Calculated properties

We ran LDA on the (001) surface of Sc2AlN3 (Immm) (9.2 Å film) and found that its ionization potential (IP) is 3.65 eV.

When a two-dimensional (2D) nanosheet of monoclinic BiSb₃Te₆ (Cm, #8) (2-layer) is calculated with PBE+D3(BJ), the calculated energy gap is 0.42 eV. Experimentally, bulk BiSb3Te6 (alloy, R-3m) has a band gap of 0.17 eV (FTIR absorption edge).

We ran GGA-PBE on the (10-10) surface of wurtzite InN (P63mc) (9.3 Å film) and found that its avg. NN distance rNN is 2.117 Å, its slab thickness between the outermost nuclei is 7.255 Å and its shortest interatomic distance is 2.061 Å.

We ran LDA on the (001) surface of β-MnB (film thickness 6.1 Å) and found that its E_vac − EF is 5.09 eV.

When orthorhombic ordered W₀.₅Mo₀.₅O₃ (Amm2, #38) is calculated with LDA (remark: doubtful: it includes the strain energy of another functional's geometry), the formation enthalpy is -2.32 eV atom⁻¹.

We ran revTPSS on the (11-20) surface of Ba2OS (P3m1) (9.2 Å film) (remark: doubtful: it includes the strain energy of another functional's geometry) and found that its specific surface energy is 0.17 J/m².

When cubic ordered CuBr₀.₇₅Cl₀.₂₅ (P-43m, #215) is calculated with PBE+SOC, the longitudinal wave speed cL in a polycrystal is 3.509 km s⁻¹, the transverse acoustic velocity vT in polycrystalline form is 1.565 km s⁻¹ and the Debye characteristic temperature from elastic data is 186.1 K.

We ran AM05 on the (001) surface of monoclinic LuNbO₄ (P2/c, #13) (film thickness 10.5 Å) and found that its calculated minimum direct band gap is 3.140 eV.

We ran GGA-PBEsol on ScInAlBP4 (Cm) and found that its G_Hill is 35.11 GPa, its VRH-averaged elastic modulus E is 91.58 GPa, its highest Γ-point phonon frequency of the simulation cell is 646.0 cm^-1, its Voigt-Reuss-Hill Poisson ratio ν_VRH is 0.304, its longitudinal wave speed cL in a polycrystal is 5.812 km s⁻¹ and its transverse acoustic velocity vT in polycrystalline form is 3.084 km s⁻¹.

When a neutral H interstitial in RhPt (R-3m) (32-atom cell, Pt-rich) is calculated with GGA-PBEsol, the defect formation energy is 0.22 eV.

We ran GGA-PBE on tetragonal PtCo₃Al₄ (P4/mmm, #123) and found that its ρ is 8.041 g/cc, its avg. NN distance rNN is 2.503 Å, its cell length a is 2.827 Å, its lattice parameter c is 12.40 Å and its average nearest-neighbor distance around Co (CN = 8) is 2.475 Å.

We ran GGA-PBEsol on the (110) surface of L10 FeNi (P4/mmm, #123) (film thickness 3.5 Å) and found that its mean density of states in a window of roughly ±0.2 eV centred on EF is 0.993 states/eV per atom, its electron spin polarization in an energy window around EF is -65.86 % and its largest atomic spin magnetic moment is 2.872 μB.